compound; space group; system; lab value; method; volume [Å³ per atom]
TaNbSi; Fmmm; -; -; vdW-DF3-opt1; 16.0
Ti2InC; P63/mmc; -1.5% uniaxial strain along [0001]; -; r2SCAN+SOC; 14.8
Cu₃Ni; R3̄m; -; -; HSE06; 11.6
MgGaAsO; Pca2₁; -; -; r²SCAN; 16.8
HfSnO₄; C2/c; +1.5% equibiaxial strain in (100); -; r²SCAN; 11.6
ordered ZnSe₀.₂₅S₀.₅Te₀.₂₅; Cm; +1.2% [100] uniaxial strain; -; Stillinger-Weber (force field); 23.0
LaAgMgIn₄; P4/mmm; -; -; HSE06; 25.5
marcasite-type RuAs2; Pnnm; +3% uniaxial strain along [001]; unstrained RuAs2 (Pnnm): volume 16.61 Å³/atom (diffraction); r²SCAN; 17.2
Mg₂InRu₃Ir₃Sn₃; Imm2; -; -; HISS; 15.5
V2Pd; P4/nmm; at 6 GPa; -; PET-OMat-S (machine-learned potential); 13.6
Hf₂NbTiN₂; Amm2; -; -; PET-MAD-S 1.6 (machine-learned potential); 14.1
ordered MgSe₀.₅Te₀.₅; P3m1; -; -; PBEsol; 29.6
LaZn₂GaAl; Imm2; -; -; HSE06; 20.0
MoCdInF₆; P312; -; -; HISS; 18.9
Lu₂S₃; C2/c; -; -; PET-OMat-S+D3(BJ) (machine-learned potential); 23.1
C11b Ti₂Pd; -; -; volume 16.00 Å³/atom (diffraction); r²SCAN; 15.9